Computed values

α-PbO2-type SnO2 [Pbcn] | r²SCAN | volume: 11.9 Å³/atom; vs experiment: SnO2 (P42/mnm): volume = 11.91 Å³/atom (diffraction)
ReO3 [P6322] | GGA-PBEsol | volume: 11.3 Å³/atom; vs experiment: ReO3 (Pm-3m): volume = 13.02 Å³/atom (diffraction)
SnIrZrLi [No. 216] | HSE | volume: 16.6 Å³/atom
ScSbS3 [No. 161] | GGA-PBEsol | volume: 22.9 Å³/atom
GaInAg2Te4 [No. 82], pressurized to 8 GPa | PET-OMat-S (machine-learned potential) | volume: 28.8 Å³/atom
CuW2Ta2 [No. 139] | GGA-PBEsol | volume: 15.7 Å³/atom
Tl2YLaS4 [No. 10], (001) in-plane biaxial strain of +2.4% | GGA-PBEsol | volume: 27.2 Å³/atom
Sn2Pb3MgTe6 [No. 12], pressurized to 4 GPa | HSE | volume: 30.0 Å³/atom